| compound | space group | system | observed | theory | remark | enthalpy of formation [eV/atom] |
|---|---|---|---|---|---|---|
| La3Se4 | I-43d | - | formation enthalpy -1340 kJ/mol (298 K) | MS2 | - | -2.13 |
| orthorhombic YCu2 | Imma, #74 | - | - | GGA-PBEsol | - | -0.25 |
| MnP-type PdGe | Pnma | - | - | optB88-vdW | - | -0.42 |
| Cu3SbSe3 | Pnma | - | formation enthalpy -164 kJ/mol (powder, 298 K, EMF) | MS2 | - | -0.08 |
| rock-salt LaSe | Fm-3m, #225 | - | formation enthalpy -398.5 kJ/mol (298 K) | HSEsol | - | -2.25 |
| thenardite-type Ag2SO4 | - | - | formation enthalpy -1.0562 eV/atom (II, 298 K) | MS2 | - | -0.81 |
| cubic Tm2S3 | Ia-3, #206 | - | - | rVV10 | - | -2.15 |
| hexagonal Laves phase CaMg2 | - | - | formation enthalpy -39.4 kJ/mol (Laves phase, 298 K, acid solution calorimetry) | HSE06 hybrid DFT | - | -0.13 |
| CdI2-type VCl2 | P-3m1 | on the r2SCAN+U+rVV10 structure | formation enthalpy -108 kcal/mol (298 K) | RPA | from bcc V and Cl₂ molecules | -1.53 |
| orthorhombic K2Hg3Sn2S8 | Aea2, #41 | - | - | BLYP | - | -0.49 |
| orthorhombic Mn3B4 | Immm, #71 | - | formation enthalpy -236.4 kJ/mol (orthorhombic, 298 K) | RPBE | - | -0.40 |
| hexagonal CdS | - | - | formation enthalpy -144 kJ/mol (298 K) | PBE+D3 | - | -0.64 |
| monoclinic CsSbS2 | P2_1/c, #14 | - | - | MS2 | - | -0.81 |
| perovskite NaOsO3 | - | - | - | r2SCAN+rVV10, corrected for spin-orbit coupling | - | -1.48 |
| cubic HoIr | Pm-3m, #221 | - | formation enthalpy -161 kJ/mol (298 K, high temperature calorimetry) | SCAN | - | -1.02 |
| tetragonal ZrSiS | P4/nmm, #129 | - | - | optB88-vdW | - | -1.28 |